Simulation summary

Within DFT (r2SCAN), Cs2PbCuBr6 (Fm-3m) is found to have a lattice constant a of 11.04 Å, a density of 5.017 g/cm³ and a mean distance to the nearest neighbour of 2.894 Å.
Within DFT-PBE, Si3Ge2Sn (P3m1) (+0.5% uniaxial strain along [0001]) is found to have a volume of 24.0 Å³ per atom.
Within DFT (LDA), ReWS2Se2 (P3m1) is found to have a density of states within about 0.2 eV of the Fermi level of 0.489 states/eV per atom.
Within DFT-PBE, a sheet of ZnBi2Te4 (+3.6% biaxial strain in its plane) is found to have a calculated smallest direct gap of 0.964 eV.
B2 LuAu (Pm-3m) was studied in DFT-PBE, where its volume equals 22.1 Å³ per atom. Experiment gives LuAu (Pm-3m) a volume of 21.35 Å³/atom (diffraction).
Within non-SCC DFTB+LJ (tight binding), a 2D form of MoS2 (-0.8% uniaxial strain in its plane, at right angles to a shortest lattice vector) (remark: without LO-TO splitting) is found to have a highest zone-center phonon of 729 cm⁻¹.
Mn2FeNi (P4/mmm) (-0.75% biaxial strain in the (100) plane) was studied in DFT-PBE, where its density of states within about 0.2 eV of the Fermi level equals 0.955 states/eV per atom, its mean Fermi velocity equals 2.399 10⁵ m/s, its spin polarisation near the Fermi level equals 26.42 % and its largest spin moment on one atom equals 2.739 μB.
ordered Mg1.5Zn1.5Al2N4 (C2) (-3% uniaxial strain along [010]) was studied in DFT (r2SCAN), where its electron effective mass equals 0.25 electron masses.
Within PET-OMat-S (machine-learned potential), InBP2 (R3m) is found to have a volume of 18.2 Å³ per atom.
ordered In0.5Ga0.5N (P3m1) was studied in PBE+D3(BJ), where its volume equals 13.8 Å³ per atom.
Au2Ni2Pd2InGe (P3m1) (at 6 GPa) was studied in DFT-PBEsol, where its lattice constant a equals 2.856 Å, its lattice constant c equals 33.32 Å, its density equals 12.86 g/cm³, its mean distance to the nearest neighbour equals 2.559 Å, its shortest distance from Pd to its first shell of neighbours equals 2.561 Å and its longest distance from Pd to its first shell of neighbours equals 2.856 Å.
Within rev-vdW-DF2, In2B3As5 (Fmm2) (at 0.5 GPa) (remark: doubtful) is found to have a lattice constant a of 5.842 Å, a lattice constant b of 18.84 Å and a mean distance to the nearest neighbour of 2.137 Å.
Li3AlN2 (I4_1/amd) was studied in DFT-PBEsol, where its formation energy equals -0.51 eV per atom. In the lab, Li3AlN2 (cubic, Ia-3) shows a formation enthalpy of -0.9808 eV/atom (298 K, oxide melt solution calorimetry).
Within DFT-PBEsol, ScIn2AlO6 (R3) is found to have an elastic constant C13 of 116.5 GPa, an elastic constant C33 of 250.9 GPa, an elastic constant C44 of 74.61 GPa, a Poisson's ratio (Hill average) of 0.317, a longitudinal speed of sound in a polycrystal of 7.015 km/s and a transverse speed of sound in a polycrystal of 3.634 km/s.
RuCoPt2Si8 (P4mm) was studied in MACE-MPA-0 (machine-learned potential), where its lowest optical phonon at the zone centre (negative if imaginary) equals 31.43 cm⁻¹.
CoNiSi2 (Pmc2_1) (-0.8% biaxial strain in the (001) plane) was studied in GFN1-xTB (tight binding), where its energy relative to the unstrained cell equals 0.836 meV/atom and its mean in-plane stress, positive in tension equals -1.136 GPa.
InGa5As6 (P3m1) was studied in GFN1-xTB (tight binding), where its shear modulus (Hill average) equals 27.32 GPa, its Young's modulus (Hill average) equals 70.96 GPa, its elastic constant C11 equals 97.79 GPa, its elastic constant C12 equals 41.42 GPa, its elastic constant C13 equals 31.75 GPa and its elastic constant C33 equals 124.4 GPa.
Within HSE06@PBE, MgO2 (R-3m) (+3.6% shear strain between [1-100] and [0001]) is found to have a calculated smallest direct gap of 4.547 eV. In the lab, MgO2 (Pa-3) shows an optical gap of 4.41 eV (nanostructure, UV-Vis absorption).
Within DFT-PBEsol, ordered GaAs0.75Sb0.25 (Cm) (+1.5% biaxial strain in the (001) plane) is found to have a lattice constant a of 13.74 Å, a lattice constant b of 4.149 Å, a lattice constant c of 7.010 Å, a density of 5.290 g/cm³, a mean distance to the nearest neighbour of 2.485 Å and a shortest distance from As to its first shell of neighbours of 2.442 Å.
NiAs-type TiAs (P6_3/mmc) was studied in DFT-PBE, where its volume equals 18.1 Å³ per atom.
Within DFT-PBE, Ge3S2Te (P-3m1) is found to have a density of 5.081 g/cm³, a mean distance to the nearest neighbour of 2.783 Å, a lattice constant a of 3.987 Å, a lattice constant c of 9.724 Å and a mean distance from the Ge site to its 6 nearest neighbours of 2.818 Å.
Within DFT-PBE, ordered Ta0.5Nb0.5Ru (Pmmm) is found to have a formation energy of -0.25 eV per atom.
Within DFT-PBEsol, La3ScIn4 (I4mm) is found to have a formation energy of -0.49 eV per atom.
Within PET-OMAD-S (machine-learned potential), Pt2Pb7Sn (Cm) is found to have a shear modulus (Hill average) of 15.51 GPa and a Young's modulus (Hill average) of 41.93 GPa.